{"formula": "cubic CaSiO3 perovskite", "sg": "Pm-3m", "case": "Re substituting for Si, 1 in 8", "xc": "hybrid DFT (HSE06)", "theoretical largest energy gap near the Fermi level [eV]": 3.189, "theoretical gap between the highest occupied and lowest unoccupied levels [eV]": 3.189, "M_tot per cell [Bohr magnetons]": 3, "maximum spin magnetic moment on a single atom [Bohr magnetons]": 1.594}
{"formula": "Ge4SeSn2Te5", "sg": "Pm, no. 6", "xc": "HISS+SOC", "theoretical largest energy gap near the Fermi level [eV]": 0.216, "theoretical gap between the highest occupied and lowest unoccupied levels [eV]": 0.216}
{"formula": "pyrite-type GeN2", "sg": "Pa-3", "xc": "hybrid DFT (HSE06)", "theoretical largest energy gap near the Fermi level [eV]": 3.870, "theoretical gap between the highest occupied and lowest unoccupied levels [eV]": 3.870}
{"formula": "Sr3HfGe2O9", "sg": "P-3m1", "case": "S substituting for O (next to 1 Ge and 1 Hf), 1 in 27", "xc": "hybrid DFT (HSE06)", "theoretical largest energy gap near the Fermi level [eV]": 3.680, "theoretical gap between the highest occupied and lowest unoccupied levels [eV]": 3.680}
{"formula": "MoBr3 (molybdenum(III) bromide)", "sg": "Pmmn, no. 59", "xc": "r²SCAN+rVV10", "theoretical largest energy gap near the Fermi level [eV]": 1.938, "theoretical gap between the highest occupied and lowest unoccupied levels [eV]": 1.938}
{"formula": "scheelite-type yttrium vanadate", "sg": "I4_1/a, no. 88", "xc": "B3LYP", "theoretical largest energy gap near the Fermi level [eV]": 4.648, "theoretical gap between the highest occupied and lowest unoccupied levels [eV]": 4.648, "experiment": "YVO4 (I41/amd): band gap 3.8 eV"}
{"formula": "S3Se7Sn3Zr2", "sg": "P1, no. 1", "case": "neutral Se-site vacancy (site 4 of 7), 30-atom cell", "xc": "HSE06+D3(BJ)", "theoretical largest energy gap near the Fermi level [eV]": 0.893, "theoretical gap between the highest occupied and lowest unoccupied levels [eV]": 0.893}
{"formula": "LiAl5O8", "sg": "P4332", "case": "neutral O vacancy (next to 3 Al and 1 Li), 56-atom cell", "xc": "DFT (LDA)", "theoretical largest energy gap near the Fermi level [eV]": 3.575, "theoretical gap between the highest occupied and lowest unoccupied levels [eV]": 3.575}
{"formula": "AgSSrTe2Y", "sg": "Cmcm, no. 63", "case": "neutral Y-site vacancy, 36-atom cell", "xc": "hybrid DFT (HSE06)", "remark": "doubtful: the cell, or its vacuum, may be too small for this result", "theoretical largest energy gap near the Fermi level [eV]": 1.212, "M_tot per cell [Bohr magnetons]": 0.000, "maximum spin magnetic moment on a single atom [Bohr magnetons]": 0.000}
{"formula": "Na4GeO4 (sodium orthogermanate)", "sg": "P-1, no. 2", "case": "S-on-O substitution (site 2 of 4), 1 in 16", "xc": "DFT-PBEsol", "theoretical largest energy gap near the Fermi level [eV]": 2.657, "theoretical gap between the highest occupied and lowest unoccupied levels [eV]": 2.657}
{"formula": "FeNa2Se2", "sg": "Ibam, no. 72", "case": "neutral Se-site vacancy, 30-atom cell", "xc": "hybrid DFT (HSE06)", "remark": "not the ground state; doubtful: the cells may differ in a second way, such as a distortion that only some of them made, so their differences needn't come from the stated change", "theoretical largest energy gap near the Fermi level [eV]": 1.230, "theoretical gap between the highest occupied and lowest unoccupied levels [eV]": 1.230}
{"formula": "Mo2S2SeTe", "sg": "P-6m2, no. 187", "xc": "HSE06+D3(BJ)", "theoretical largest energy gap near the Fermi level [eV]": 0.610, "theoretical gap between the highest occupied and lowest unoccupied levels [eV]": 0.610}
{"formula": "calcium titanate-type magnesium aluminium oxide", "case": "P-on-Mg substitution, 1 in 10", "xc": "evGW0@r²SCAN", "theoretical largest energy gap near the Fermi level [eV]": 4.109, "theoretical gap between the highest occupied and lowest unoccupied levels [eV]": 4.109}
{"formula": "Rb2SSb2Se3", "sg": "P1, no. 1", "xc": "r²SCAN+rVV10", "theoretical largest energy gap near the Fermi level [eV]": 1.725, "theoretical gap between the highest occupied and lowest unoccupied levels [eV]": 1.725}
{"formula": "Al4AsSb3", "sg": "I-42m, no. 121", "xc": "hybrid DFT (HSE06)", "theoretical largest energy gap near the Fermi level [eV]": 1.661, "theoretical gap between the highest occupied and lowest unoccupied levels [eV]": 1.661}
{"formula": "BGaO4Pb", "sg": "Pnma, no. 62", "xc": "DFT-PBEsol", "theoretical largest energy gap near the Fermi level [eV]": 3.142, "theoretical gap between the highest occupied and lowest unoccupied levels [eV]": 3.142}
{"formula": "MgO3Zn2", "sg": "Amm2, no. 38", "xc": "MS0", "theoretical largest energy gap near the Fermi level [eV]": 1.507, "theoretical gap between the highest occupied and lowest unoccupied levels [eV]": 1.507, "experiment": "MgO3Zn2 (alloy, P63mc): band gap 3.99 eV (film, optical transmission)"}
{"formula": "CaZrO3", "sg": "R-3", "case": "F substituting for O, 1 in 18", "xc": "hybrid DFT (HSE06)", "theoretical largest energy gap near the Fermi level [eV]": 5.406, "theoretical gap between the highest occupied and lowest unoccupied levels [eV]": 0.000}
{"formula": "CaCuLaSSe2", "sg": "Cmcm, no. 63", "case": "neutral S-site vacancy, 36-atom cell", "xc": "HISS+SOC", "theoretical largest energy gap near the Fermi level [eV]": 1.028, "theoretical gap between the highest occupied and lowest unoccupied levels [eV]": 0.865}
{"formula": "Al2O4Sn", "sg": "Ama2, no. 40", "case": "neutral Al-site vacancy, 42-atom cell", "xc": "DFT-PBEsol", "theoretical largest energy gap near the Fermi level [eV]": 2.113, "theoretical gap between the highest occupied and lowest unoccupied levels [eV]": 0.329}
{"formula": "Cd3S4Te2Zn3", "sg": "P3m1, no. 156", "case": "Sb-on-Te substitution (site 2 of 2), 1 in 8", "xc": "hybrid DFT (HSE06)", "remark": "doubtful", "theoretical largest energy gap near the Fermi level [eV]": 0.695, "M_tot per cell [Bohr magnetons]": 0.000, "maximum spin magnetic moment on a single atom [Bohr magnetons]": 0.000}
{"formula": "Mg4S5Se3Zn4", "sg": "P3m1, no. 156", "xc": "hybrid DFT (HSE06)", "theoretical largest energy gap near the Fermi level [eV]": 2.829, "theoretical gap between the highest occupied and lowest unoccupied levels [eV]": 2.829}
{"formula": "GeMgO6Sn2", "sg": "R3, no. 146", "case": "Ga-on-Sn substitution (site 2 of 2), 1 in 8", "xc": "DFT (r2SCAN)", "theoretical largest energy gap near the Fermi level [eV]": 1.179, "theoretical gap between the highest occupied and lowest unoccupied levels [eV]": 0.688}
{"formula": "CaCl2H", "sg": "P-1, no. 2", "xc": "DFT (r2SCAN)", "theoretical largest energy gap near the Fermi level [eV]": 6.378, "theoretical gap between the highest occupied and lowest unoccupied levels [eV]": 6.378}
{"formula": "Ba2O3Zn", "sg": "C2/c, no. 15", "case": "Ru-on-Zn substitution, 1 in 4", "xc": "hybrid DFT (HSE06)", "theoretical largest energy gap near the Fermi level [eV]": 1.930, "theoretical gap between the highest occupied and lowest unoccupied levels [eV]": 1.930}
{"formula": "cubic pyrochlore calcium pyroniobate", "case": "Te-on-Nb substitution, 1 in 8", "xc": "r²SCAN+rVV10", "theoretical largest energy gap near the Fermi level [eV]": 0.883, "theoretical gap between the highest occupied and lowest unoccupied levels [eV]": 0.000, "experiment": "undoped Ca2Nb2O7 (phase not stated): band gap 4.3 eV (powder)"}
{"formula": "La2OS2", "sg": "Ibam, no. 72", "case": "P-on-O substitution, 1 in 6", "xc": "DFT (r2SCAN)", "theoretical largest energy gap near the Fermi level [eV]": 0.882, "theoretical gap between the highest occupied and lowest unoccupied levels [eV]": 0.000}
{"formula": "CuGaO2 (copper(I) gallium oxide)", "sg": "Pna2_1, no. 33", "case": "S-on-O substitution (site 2 of 2), 1 in 16", "xc": "hybrid DFT (HSE06)", "theoretical largest energy gap near the Fermi level [eV]": 1.366, "theoretical gap between the highest occupied and lowest unoccupied levels [eV]": 1.366, "experiment": "undoped CuGaO2 (Pna21): band gap 1.47 eV (powder, diffuse reflectance absorption edge)"}
{"formula": "tetragonal SrTiO3", "sg": "I4/mcm", "case": "N substituting for O (6-fold site), 1 in 24", "xc": "hybrid DFT (HSE06)", "theoretical largest energy gap near the Fermi level [eV]": 1.448, "theoretical gap between the highest occupied and lowest unoccupied levels [eV]": 1.256, "M_tot per cell [Bohr magnetons]": 1, "maximum spin magnetic moment on a single atom [Bohr magnetons]": 0.527, "experiment": "undoped SrTiO3 (perovskite, I4/mcm): band gap 3.26 eV (single crystal, 3 K, optical absorption)"}
{"formula": "Pb6S2SeTe3", "sg": "C2/m", "case": "neutral Pb vacancy (site 2 of 2), 36-atom cell", "xc": "hybrid DFT (HSE06)", "theoretical largest energy gap near the Fermi level [eV]": 1.191, "theoretical gap between the highest occupied and lowest unoccupied levels [eV]": 0.000}
{"formula": "CdCl6Cs2Sn", "sg": "Fm-3m, no. 225", "xc": "hybrid DFT (HSE06)", "theoretical largest energy gap near the Fermi level [eV]": 2.645, "theoretical gap between the highest occupied and lowest unoccupied levels [eV]": 2.645}
{"formula": "Zn4STe3", "sg": "Cm", "xc": "MGGAC", "theoretical largest energy gap near the Fermi level [eV]": 1.923, "theoretical gap between the highest occupied and lowest unoccupied levels [eV]": 1.923}